r²SCAN gives Ti3LiAl2 (Cmmm) a formation energy of -0.2 eV per atom.
HSE06 gives SiO2 (I41/amd) (lattice fixed to that of GeO2) a calculated min. direct gap of 5.952 eV. As measured, unstrained SiO2 (P42/mnm) has an optical gap of 8.75 eV (single crystal, 290 K, optical absorption threshold).
HSE06 gives VRu2Zn (P4/mmm) (uniaxial strain ∥ [110]: -1.5%, transverse dimensions constant) a calculated band gap of 0.0 eV.
PET-OMat-S+D3(BJ) (machine-learned potential) gives In4NSbPAs (Cm) (remark: without LO-TO splitting) a top zone-centre optical mode of 477 cm-1.
r2SCAN+D3(BJ) predicts that CaAl2C2 (P-3m1) has a formation energy of -0.4 eV per atom.
PBEsol gives TaPd2Al (P4/mmm) (under biaxial strain of -1% in the (001) plane) a calculated band gap of 0.0 eV.
v2-sregTM gives TiPt2Se4Te2 (P-3m1) (+2% uniaxial strain along [11-20], other dimensions held) a calculated band gap of 0.0 eV.
N12 predicts that Hf2ZrNi4Sb4 (I-42m) has a mean atomic volume of 19 Å³/atom.
PBEsol+DMFT gives FeGe2 (P42/mnm) a largest persistent d-electron local moment in the paramagnet of 0.093 Bohr magnetons, a largest instantaneous d-electron local moment of 1.638 Bohr magnetons and a quasiparticle mass renormalization of 1.264.
r²SCAN predicts that Ca2Pd3Sb (R-3m) has a ρ(300 K) of 17 micro-ohm cm.
r2SCAN+D3(BJ)-ATM predicts that La2LuAlO6 (P21/c) has a ⟨ε∞⟩ of 4.405 and a mean long-wavelength refractive index of 2.099.
HSE06 gives SrLu2S2H4 (I4/mmm) (+1% uniaxial strain along [100]) a mean atomic volume of 15 Å³/atom.
HSE06 gives Nb2Cr (I4/mcm) a mean density of states in a window of roughly ±0.2 eV centred on EF of 0.786 states/eV per atom, a modulus of rigidity (Hill average) of 33.55 GPa, a Young's modulus E in the Hill approximation of 95.27 GPa, an elastic tensor component C11 of 240.5 GPa, an elastic tensor component C12 of 181.8 GPa and an elastic tensor component C13 of 170.8 GPa.
PBEsol predicts that BeHg4Se5 (I-4) (+1% biaxial strain in the (001) plane) has a lowest zone-centre optic mode frequency (negative when imaginary) of 26.15 cm-1.
vdW-DF gives Zr3RuCd2 (P4/mmm) a mean density of states in a window of roughly ±0.2 eV centred on EF of 0.984 states/eV per atom.
vdW-DF-cx predicts that Pd2CuZn5 (I4/mmm) has a mean density of states in a window of roughly ±0.2 eV centred on EF of 0.311 states/eV per atom.
PBEsol gives Mg2SnGeO6 (R3) a lowest zone-centre optic mode frequency (negative when imaginary) of 168.9 cm-1.
PBEsol+DMFT predicts that ZrNiSn (P63mc) (lattice fixed to that of ZrPdSn) has a largest persistent d-electron local moment in the paramagnet of 0.023 Bohr magnetons, a largest instantaneous d-electron local moment of 1.011 Bohr magnetons and a quasiparticle mass renormalization of 1.175.
r²SCAN predicts that Ba2ZrS2Se2 (I4/mmm) (remark: without LO-TO splitting) has a top zone-centre optical mode of 340 cm-1.
SCAN+rVV10 gives Sn2Pt2S4Te3Se (Cm) (remark: doubtful: it includes the strain energy of another functional's geometry) an E_mix (ref. SnPtS2Te2 and SnPtS2Se2, both P2/m) of 2.716 meV/atom.
B1WC predicts that YSc2In3S6 (C2/m) has a calculated band gap of 1.2 eV.
PET-MAD-S 1.6 (machine-learned potential) gives AgAl3Sb2Te2 (P-4m2) a bulk modulus B0 of 47 GPa.
PBEsol predicts that Sb5AlN3P3 (P3m1) (on the lattice of In5AlN3P3) has a mean density of states in a window of roughly ±0.4 eV centred on EF of 0.342 states/eV per atom.
PBEsol gives CaTiNiAs2 (I-4m2) a bulk modulus B0 of 74 GPa.
HSE06 gives TlHfS2Cl (P21/m) a calculated band gap of 2.2 eV.
PBEsol gives HgZnSn2As4 (I-4) (remark: without LO-TO splitting) a top zone-centre optical mode of 229 cm-1.
HSE06 gives MgAg2SbS4 (I-42m) (on the lattice of MgCu2SbS4) a calculated band gap of 0.0 eV.
LDA predicts that 3R-WSe2 (under biaxial strain of +1% in the (0001) plane) has an E(ε) − E(0) of 2.802 meV/atom and a mean in-plane stress σ∥ (positive = tensile) of 2.339 GPa.
r2SCAN+D3(BJ) predicts that rhombohedral BaBiO3 (R-3) (+1.6% [0001] uniaxial strain) has a mean atomic volume of 17 Å³/atom. Experiment gives unstrained BaBiO3 (R-3) a volume of 16.52 Å³/atom (diffraction).
HSE06 predicts that SrAu2InSn (Imm2) has a lowest zone-centre optic mode frequency (negative when imaginary) of 21.53 cm-1.
HSE12 predicts that Sc2SiSe (R-3m) has a calculated band gap of 0.0 eV.
PBEsol gives ScRhGa5 (P4/mmm) a mean atomic volume of 17 Å³/atom.